DFT results

cinnabar-phase cadmium telluride / bond-order (force field) / cell volume per atom 30.3 Å³ per atom [observed: CdTe (F-43m): volume 34.01 Å³/atom (diffraction)]
Ni4AgCoSn2 (R3m) / PET-OMat-S (machine-learned potential) / cell volume per atom 14.0 Å³ per atom